Simulation summary

When HfN (Fm-3m) is measured, the C44 is 150 GPa (295 K, neutron scattering), the Poisson's ratio is 0.25 (cubic) and the Debye temperature is 421 K (B1, calorimetric, computed per mole of metal atoms only, low-temperature specific heat). At the AM05 level, rock-salt hafnium nitride (Fm-3m, no. 225) shows an elastic modulus C44 of 122.8 GPa, a VRH Poisson's ratio of 0.258, an isotropic aggregate VP of 6.054 km s⁻¹, a polycrystalline shear wave velocity of 3.456 km s⁻¹ and a Debye characteristic temperature from elastic data of 510.0 K. At the GGA-PBEsol level, AlTlSb2 (P-4m2, no. 115) (cell parameters taken from InAlSb2) shows a nearest-neighbor distance averaged over all atoms of 2.707 angstrom and a ⟨dNN⟩ (Tl site, 4-fold coordination) of 2.827 angstrom.